Computed values

MnIrPtAu [Pmmm] by GGA-PBEsol -> net moment 0.00 μB/atom
L10 iron platinum, +3% axial strain in the [100] direction by AM05 -> net moment 1.65 μB/atom; vs expt.: unstrained FePt (P4/mmm): net moment 1.7 μB/atom
FeCoPt2Ni4 [C222] by HSE -> net moment 1.24 μB/atom
LiBa₂TiO₆ [#225] by r²SCAN+rVV10 (remark: doubtful: a missing or small moment may come from starting with too little spin, or none) -> net moment 0.00 μB/atom
Hf2ZrVN4 [Pmmm], on the lattice of Hf2ZrTiN4 by HSE -> net moment 0.29 μB/atom
VS2 [R-3m], -0.8% biaxial strain in the (0001) plane by rVV10 -> net moment 0.15 μB/atom
Sc3Zr2TiCo6 [Cmmm], +2.4% biaxial strain in the (001) plane by r²SCAN (remark: doubtful) -> net moment 0.29 μB/atom
SrCoCu₂O₄ [#123] by r²SCAN (remark: doubtful: the cell isn't fully relaxed) -> net moment 0.31 μB/atom
Sr₂FeO₂F₂ [#139] by r²SCAN -> net moment 0.54 μB/atom
CoPdPt₂N [#123], in the CoPdNi₂N lattice by LDA -> net moment 0.25 μB/atom
Fe₂Co [#139], pressurized to 12 GPa by r²SCAN -> net moment 2.44 μB/atom
TaVPt6 [Cmmm] by MS-PBEl -> net moment 0.14 μB/atom
K₂RuO₂F [#164] by HSE -> net moment 0.17 μB/atom
Zr2Hf2CoIrSi4 [C222] by BLYP -> net moment 0.11 μB/atom
TaCr2S6 [C2/m] by r²SCAN -> net moment 0.57 μB/atom
Co₂CuIn [#123] by r²SCAN -> net moment 0.85 μB/atom